DFT results

DFT (r2SCAN) run on cubic MgAg₂ in No. 227 finished: ΔHf = -0.05 eV per atom
DFT (PBE) run on rhombohedral copper indium oxide in No. 160, at a pressure of 1.5 GPa finished: volume = 13.9 A^3/atom [measured: CuInO2 (R-3m) at ambient pressure: volume = 13.60 Å³/atom (diffraction)]
EAM (force field) run on Fe3Co4Ni5 in Pmm2 finished: volume = 11.2 A^3/atom
DFT (r2SCAN) run on Sn3C2Ge in Cm finished: density = 6.346 g/cm3, average nearest-neighbor distance = 2.276 Å, unit-cell parameter a = 13.98 Å, lattice parameter b = 3.790 Å, unit cell dimension c = 9.298 Å, β angle of the conventional unit cell = 105.9 °
r²SCAN+rVV10 run on Bi3Te2Se in P3m1 (remark: doubtful: it includes the strain energy of another functional's geometry) finished: ΔHf = -0.26 eV per atom
DFT (PBEsol) run on rhombohedral lunar caustic in No. 167 (remark: without LO-TO splitting) finished: highest Γ-point phonon frequency = 1308 1/cm
DFT (LDA) run on monoclinic GeSi₂N₄ in No. 6, uniaxial [010] strain of -2% finished: ΔE vs. the undeformed cell = 7.034 meV/atom, uniaxial normal stress (compression negative) = -9.776 GPa
DFT (LDA) run on GeBiSbTe₄, two-dimensional crystal, uniaxial strain εxx = -1.5%, x ∥ shortest lattice vector (remark: doubtful) finished: electron affinity χ = 4.11 eV
PET-MAD-S 1.6 (machine-learned potential) run on NaCsGeF6 in F-43m finished: B0 = 29 GPa
DFT (PBEsol) run on hexagonal SiGe in No. 187 finished: Debye temperature from elastic constants = 449.3 K
DFT (PBEsol) run on monoclinic ZrGe₃O₈ in No. 8 finished: average nearest-neighbor distance at the 6-coordinate Ge site = 1.917 Å
PBE+D3(BJ) run on rhombohedral BiSbSTe₂ in No. 160, (0001) in-plane biaxial strain of -2% finished: strain along the (0001) plane normal = 2.187 %
GLLB-SC run on CdZnSe2 in R3m finished: calculated minimum direct energy gap = 1.397 eV [measured: CdZnSe2 (alloy, F-43m): band gap = 2.1 eV (experimental value quoted from Adachi's 2009 compilation)]
rev-vdW-DF2 run on hexagonal InB₃N₂P₂ in No. 187 (remark: doubtful) finished: unit cell dimension c = 13.41 Å
revPBE+D3(BJ) run on alpha-trisilicon tetranitride in No. 159 (remark: doubtful: it includes the strain energy of another functional's geometry) finished: ΔHf = -1.16 eV per atom [measured: formation enthalpy = -828.7 kJ/mol (powder, 298.15 K, fluorine combustion calorimetry)]
HSEsol run on trigonal Zn₃S₂Te in No. 156 finished: calculated E_gap = 1.26 eV